Simulation summary

Within DFT (r2SCAN), In$_{5}$MgZr$_{2}$ (P4/mmm) is found to have a volume of 21.9 Å³ per atom.
the B$_{2}$La$_{3}$N$_{4}$ (110) surface (Immm) was studied in DFT (r2SCAN), where its work function equals 2.18 eV.
NaLuS$_{2}$ (sodium lutetium sulfide) (R$\bar{3}$m) was studied in an estimate of Ce³⁺'s light (PBEsol ΔSCF and a learned potential's force constants, scaled to measurement), where its estimated energy of Ce³⁺'s 5d-4f emission equals 2.34 eV.
Within r²SCAN+rVV10, alpha-cadmium(II) sulfate is found to have a bulk modulus of 80 GPa.
Within DFT (r2SCAN), La$_{2}$PbZn$_{5}$ (Cmcm) is found to have a density of 7.68 g/cm³, an energy above competing phases of 8 meV/atom, a cohesive energy of 2.73 eV/atom and a states at Fermi level of 0.46 per eV per atom.
The (114) surface of TiCo2Al5 (I4/mmm) was studied in DFT (r2SCAN), where its work function equals 4.56 eV.
The (211) surface of Pd2Se (Pnma) was studied in r²SCAN+rVV10, where its surface energy equals 0.83 J/m².
orthorhombic La$_{2}$O$_{5}$Ti was studied in DFT (r2SCAN), where its electronic permittivity by r2SCAN equals 4.24.
Ba4PtSn11O16 (Pm) was studied in DFT (r2SCAN), where its theoretical band gap equals 0.78 eV.
The (111) surface of HfCo3 (Pm-3m) was studied in DFT (r2SCAN) (remark: on (111), N next to Hf, H to Co), where its energy of NH3's fragments side by side in r2SCAN equals -1.63 eV.
Ga$_{2}$O$_{7}$Si$_{2}$ (C2/m) was studied in hybrid DFT (HSE06), where its theoretical least direct gap equals 5.74 eV and its theoretical band gap with spin-orbit coupling equals 5.74 eV.
Ge$_{2}$Sb$_{2}$Se$_{5}$ (P$\bar{3}$m1) was studied in r²SCAN+rVV10, where its bulk modulus equals 42 GPa.